Task: estimate the MACE-MPA-0 (machine-learned potential) result for CoPtRh3Al3 (P4mm).
Answer: volume 13 Å³/atom

Q: What does PET-OMat-S (machine-learned potential) give for Pb2CdSnTe4 (Cccm)?
A: The volume is 33 Å³/atom.

Q: What does DFT-LDA give for Au1 Co2 Sn2 (#51) (remark: doubtful)?
A: The volume is 16 Å³/atom.

Q: What does GGA-PBEsol give for Al1 Pt1 Zr1 (#189)?
A: The volume is 17 Å³/atom.

Q: What does GGA-PBEsol give for Ti3Cu (Pm-3m) (+0.5% biaxial strain in the (110) plane)?
A: The volume is 15 Å³/atom.
Measurements on unstrained Ti3Cu (P4/mmm) find a volume of 15.53 Å³/atom (diffraction).

Q: What does r²SCAN give for Sc2TiInO6 (R3)?
A: The volume is 12 Å³/atom.

Task: estimate the GGA-PBEsol result for BAl2N2As (P3m1).
Answer: volume 12 Å³/atom

Q: What does HSE give for Al5 As2 B1 N1 P3 (#6)?
A: The volume is 18 Å³/atom.